Computed values

rutile VO2 (space group #136), FM / PW91 / density of electronic states g(E) within roughly 0.4 eV on either side of the Fermi level: 0.548 states/eV per atom / spin polarisation near the Fermi level: 86.83 % / largest local magnetic moment (spin contribution): 1.028 μB
ZrFe6Ge6 (space group #191), [1-100]–[11-20] shear strain: +1.5% / PBE / density of electronic states g(E) within roughly 0.4 eV on either side of the Fermi level: 0.859 states/eV per atom / spin polarisation near the Fermi level: -20.41 % / largest local magnetic moment (spin contribution): 1.943 μB / total energy per atom referenced to zero strain: 0.609 meV/atom / shear stress: 0.961 GPa [measured: unstrained ZrFe6Ge6 (P6/mmm): ordered moment = 1.96 μB (for Fe, 2 K, powder neutron diffraction)]
AuIn (space group #156), -2% isotropic strain within the (0001) plane / PBE / density of electronic states g(E) within roughly 0.4 eV on either side of the Fermi level: 0.338 states/eV per atom / total energy per atom referenced to zero strain: 2.207 meV/atom / average of the two in-plane principal stresses (tension taken as positive): -0.783 GPa
Mo3IrO8 (space group #148) / PBE / density of electronic states g(E) within roughly 0.4 eV on either side of the Fermi level: 0.362 states/eV per atom / spin polarisation near the Fermi level: 43.72 % / largest local magnetic moment (spin contribution): 0.921 μB
Sn4S3Se4Te (space group #156), [0001] axis strained uniaxially by -1.5% / r²SCAN+D3(BJ) / density of electronic states g(E) within roughly 0.4 eV on either side of the Fermi level: 0.109 states/eV per atom / total energy per atom referenced to zero strain: 0.619 meV/atom / stress along the uniaxial loading direction (positive for tension): -0.461 GPa
pyrite-type RuO2 / LDA / density of electronic states g(E) within roughly 0.4 eV on either side of the Fermi level: 0.470 states/eV per atom / GH: 172.0 GPa / Young's modulus (Voigt–Reuss–Hill average): 442.2 GPa / C11: 544.1 GPa / C12: 242.9 GPa / C44: 188.0 GPa [measured: C44 = 144 GPa (Brillouin scattering)]
pyrochlore Sb2Pb2O7, [110] axis strained uniaxially by -2% / PBE (remark: doubtful: the cells may differ in a second way, such as a distortion that only some of them made, so their differences needn't come from the stated change) / density of electronic states g(E) within roughly 0.4 eV on either side of the Fermi level: 0.225 states/eV per atom
Co3NiSi8 (space group #65), [010] axis strained uniaxially by -2% / LDA / density of electronic states g(E) within roughly 0.4 eV on either side of the Fermi level: 0.261 states/eV per atom
HfNb3Ge4 (space group #59) / PBEsol / density of electronic states g(E) within roughly 0.4 eV on either side of the Fermi level: 0.502 states/eV per atom
NbMo3S8 (space group #25), +2.4% isotropic strain within the (010) plane / PBE+D3(BJ) / density of electronic states g(E) within roughly 0.4 eV on either side of the Fermi level: 0.233 states/eV per atom / total energy per atom referenced to zero strain: 15.43 meV/atom / average of the two in-plane principal stresses (tension taken as positive): 5.909 GPa
PdNiSi2 (space group P21/m), +0.75% biaxial strain in the (001) plane / PBEsol / density of electronic states g(E) within roughly 0.4 eV on either side of the Fermi level: 0.286 states/eV per atom / total energy per atom referenced to zero strain: 1.466 meV/atom / average of the two in-plane principal stresses (tension taken as positive): 2.413 GPa
LaCu4Al8 (space group I4/mmm) / rSCAN / density of electronic states g(E) within roughly 0.4 eV on either side of the Fermi level: 0.258 states/eV per atom